r2SCAN predicts that HgPt2Se3 in P-3m1 has an a-axis lattice constant of 7.433 Å and a c-axis length of 5.401 Å. In the lab, it shows a = 7.348, c = 5.295 Å (powder X-ray diffraction).
PBEsol gives lutetium-doped zinc blende Al0.67Sc0.33N, 16.7 at.% on the cation sublattice (relaxed lattice parameters and positions (zero stress), one Al24Sc16Lu8N48 SQS, no configurational averaging) (remark: not checked against measurements) a unit-cell parameter a of 4.648 Å.
r2SCAN predicts that wurtzite-structure AlN (fully relaxed cell) has a unit-cell parameter a of 3.107 Å and a unit-cell parameter c of 4.979 Å.
LDA predicts that polar orthorhombic (Pca21) HfO2 with Ca on 6.25% of the cation sites and compensating vacancies on 3.12% of the O sites ((111) film at 0% biaxial strain, one quasi-random Hf30Ca2O62 cell) (remark: not checked against measurements) has a unit-cell parameter a of 5.186 Å, a b of 4.982 Å and a unit-cell parameter c of 5.042 Å.
r2SCAN+rVV10 gives AlN (wurtzite), Dy content 33.3% of cation sites (relaxed lattice parameters and positions (zero stress), one Al32Dy16N48 SQS, no configurational averaging) (remark: not checked against measurements) a unit-cell parameter a of 3.341 Å and a unit-cell parameter c of 5.191 Å.
r2SCAN+rVV10 gives oxygen-deficient Sc-doped rutile TiO2 (2 Ti-site Sc and 1 O vacancy in 8 f.u.) ((101) epilayer commensurately strained on MoO2, most stable atomic arrangement identified, sp. gr. P1, crystallographic axes of ideal rutile) (remark: not checked against measurements) a cell parameter a of 4.620 Å, a lattice constant b of 4.851 Å, a c-axis length of 3.031 Å, a V/f.u. of 33.87 Å3 and a maximum absolute deviation of the lattice angles α, β, γ from 90° of 3.9 °.
LDA predicts that polar o-ZrO2 with 3.12% of the cations replaced by Sr and 1.56% of the O sites left vacant as compensation (film orientation (001), +1% biaxial strain, Zr31SrO63 simulation cell, one quasi-random structure) (remark: not checked against measurements) has a unit-cell parameter a of 5.275 Å, a b of 5.071 Å and a unit-cell parameter c of 5.019 Å.
r2SCAN+rVV10 predicts that AlN in the flat-layer P6_3/mmc-type hexagonal structure (planarity imposed), with Zn on 8.33% and Si on 8.33% of cation sites (epitaxially strained to the (0001) plane of the wurtzite phase at +3% biaxial strain, single Al40Zn4Si4N48 SQS) (remark: not checked against measurements) has a unit-cell parameter a of 3.194 Å and a unit-cell parameter c of 4.298 Å.
r2SCAN gives a random bcc W0.75Mo0.25 alloy an a-axis lattice parameter of 3.165 Å, an average Mo-Mo nearest-neighbor distance of 2.739 Å, a Mo-W bond length (average) of 2.739 Å and an average W-W nearest-neighbor distance of 2.742 Å.
PBEsol gives rutile-phase TiO2 ((111) epi film, biaxial strain -1%, SG C2/m, ideal rutile axes a ≤ b) (remark: not checked against measurements; its symmetry isn't settled) a cell parameter a of 4.560 Å, a lattice constant b of 4.560 Å, a c-axis length of 2.943 Å, a V/f.u. of 30.59 Å3 and a maximum absolute deviation of the lattice angles α, β, γ from 90° of 0.7 °.
LDA predicts that layered hexagonal GaN doped with 8.33 cat% Lu, held flat (epitaxially strained to the (0001) plane of the wurtzite phase at -1% biaxial strain, single Ga44Lu4N48 SQS) (remark: not checked against measurements) has a unit-cell parameter a of 3.163 Å and a unit-cell parameter c of 5.167 Å.
r2SCAN+rVV10 predicts that Ruddlesden-Popper Sr3Ti2O7 with 2 Sr replaced by Ca per 2 formula units (lowest arrangement found, stress-free, space group Cc, the ideal Ruddlesden-Popper cell's axes a ≤ b) (remark: not checked against measurements) has a cell parameter a of 3.879 Å, a lattice constant b of 3.879 Å, a c-axis length of 19.907 Å, a V/f.u. of 149.79 Å3, an average inter-octahedral bond angle at the shared anions of 169.8 ° and a maximum absolute deviation of the lattice angles α, β, γ from 90° of 0.4 °.
LDA gives polar o-ZrO2 with 6.25% of the cations replaced by Sc and 1.56% of the O sites left vacant as compensation (film orientation (111), +2% biaxial strain, Zr30Sc2O63 simulation cell, one quasi-random structure) (remark: not checked against measurements) a unit-cell parameter a of 5.239 Å, a b of 5.050 Å and a unit-cell parameter c of 5.078 Å.
LDA gives anatase TiO2:Ga,Li (1 Ga replacing Ti, 1 interstitial Li, 8-formula-unit cell) (space group P222, fully optimized lattice, most stable atomic arrangement found, axes referred to ideal anatase with a ≤ b) (remark: not checked against measurements) a cell parameter a of 3.767 Å, a lattice constant b of 3.767 Å, a c-axis length of 9.433 Å, a V/f.u. of 33.46 Å3 and a maximum absolute deviation of the lattice angles α, β, γ from 90° of 0.1 °.
r2SCAN+rVV10 gives wurtzite AlN with Zn on 16.7% of the cation sites and Hf on 16.7% of the cation sites ((0001) film at -2% biaxial strain, one quasi-random Al32Zn8Hf8N48 cell) (remark: not checked against measurements) a unit-cell parameter a of 3.149 Å and a unit-cell parameter c of 5.144 Å.
RPBE predicts that D022 VNi3 has an a-axis lattice constant of 3.5596 Å and a c-axis length of 7.2737 Å. In the lab, it shows a = 3.54, c = 7.22 Å (diffraction).
LDA gives anatase TiO2:Y (2 Y replacing Ti, 1 O vacancy, 12-formula-unit cell) (space group P1, fully optimized lattice, most stable atomic arrangement found, axes referred to ideal anatase with a ≤ b) (remark: not checked against measurements) a cell parameter a of 3.760 Å, a lattice constant b of 3.811 Å, a c-axis length of 9.948 Å, a V/f.u. of 35.63 Å3 and a maximum absolute deviation of the lattice angles α, β, γ from 90° of 0.5 °.
LDA gives SrTiO3 crystallized in a perovskite lattice (P-1 film in (111) orientation, strained -0.5% along both in-plane directions, a ≤ b ≤ c in the pseudocubic basis) (remark: not checked against measurements) a cell parameter a of 3.839 Å, a lattice constant b of 3.840 Å, a c-axis length of 3.860 Å, a V/f.u. of 56.89 Å3, an average inter-octahedral bond angle at the shared anions of 170.4 ° and a maximum absolute deviation of the lattice angles α, β, γ from 90° of 0.5 °.
r2SCAN predicts that BaCd in Pm-3m has an a-axis lattice constant of 4.238 Å. Measurements on it find a = 4.215 Å (bcc).
HSE06 predicts that polar orthorhombic (Pca21) ZrO2 with Cd on 6.25% of the cation sites and compensating vacancies on 3.12% of the O sites (stress-free, one quasi-random Zr30Cd2O62 cell) (remark: not checked against measurements) has a unit-cell parameter a of 5.269 Å, a b of 5.057 Å and a unit-cell parameter c of 5.121 Å.
r2SCAN+rVV10 gives neodymium-doped zinc blende AlN, 16.7 at.% on the cation sublattice (relaxed lattice parameters and positions (zero stress), one Al40Nd8N48 SQS, no configurational averaging) (remark: not checked against measurements) a unit-cell parameter a of 4.540 Å.
r2SCAN gives polar orthorhombic (space group No. 29, Pca2_1) Hf0.5Zr0.5O2 containing Nb on 12.5% of cation sites and compensating cation-site vacancies on 3.12% of cation sites (relaxed lattice parameters and positions (zero stress), one Zr14Hf13Nb4O64 SQS, no configurational averaging) (remark: not checked against measurements) a unit-cell parameter a of 5.269 Å, a b of 5.027 Å and a unit-cell parameter c of 5.071 Å.
LDA gives ZrO2 in the polar orthorhombic (Pca2₁) phase with anion-site N (3.12%) and compensating vacancies on 1.56% of the O sites ((111)-oriented layer strained -2% along both in-plane axes, Zr32O61N2 cell) (remark: not checked against measurements) a unit-cell parameter a of 5.164 Å, a b of 4.998 Å and a unit-cell parameter c of 5.020 Å.
r2SCAN predicts that AlN (wurtzite), Sc content 41.7% of cation sites (film orientation (0001), +3% biaxial strain, Al28Sc20N48 simulation cell, one quasi-random structure) (remark: not checked against measurements) has a unit-cell parameter a of 3.406 Å and a unit-cell parameter c of 4.728 Å.
r2SCAN gives LiRhAl2 in Fm-3m an a-axis lattice constant of 5.995 Å. As measured, it has a = 5.977 Å (diffraction).
LDA predicts that layered hexagonal Al0.67Sc0.33N doped with 8.33 cat% La, held flat (epitaxially strained to the (0001) plane of the wurtzite phase at -1% biaxial strain, single Al28Sc16La4N48 SQS) (remark: not checked against measurements) has a unit-cell parameter a of 3.275 Å and a unit-cell parameter c of 4.556 Å.
r2SCAN gives ZrCuGa in P6_3/mmc (remark: the lattice has imaginary phonons at 295 K in one or more functionals) an a-axis lattice constant of 4.2015 Å and a c-axis length of 6.4605 Å.
LDA predicts that anatase-type TiO2 doped with 1 Ti-site P and 1 O-site N per 8 formula units (space group P1, fully optimized lattice, most stable atomic arrangement found, axes referred to ideal anatase with a ≤ b) (remark: not checked against measurements) has a cell parameter a of 3.667 Å, a lattice constant b of 3.786 Å, a c-axis length of 9.619 Å, a V/f.u. of 33.39 Å3 and a maximum absolute deviation of the lattice angles α, β, γ from 90° of 0.8 °.
LDA predicts that GaN (wurtzite), Y content 16.7% of cation sites (film orientation (0001), +1% biaxial strain, Ga40Y8N48 simulation cell, one quasi-random structure) (remark: not checked against measurements) has a unit-cell parameter a of 3.290 Å and a unit-cell parameter c of 5.160 Å.
LDA gives zinc blende Ga0.75Sc0.25N with Lu on 16.7% of the cation sites (stress-free, one quasi-random Ga28Sc12Lu8N48 cell) (remark: not checked against measurements) a unit-cell parameter a of 4.638 Å.
PBEsol gives Mg,O-codoped wurtzite Al0.67Sc0.33N with 2.08% of the cation sites occupied by Mg and 2.08% of the anion sites by O (relaxed lattice parameters and positions (zero stress), one Al31Sc16MgN47O SQS, no configurational averaging) (remark: not checked against measurements) a unit-cell parameter a of 3.275 Å and a unit-cell parameter c of 4.967 Å.
r2SCAN gives AlN (wurtzite), Sc content 33.3% of cation sites (film orientation (0001), 0% biaxial strain, Al32Sc16N48 simulation cell, one quasi-random structure) (remark: not checked against measurements) a unit-cell parameter a of 3.264 Å and a unit-cell parameter c of 5.014 Å.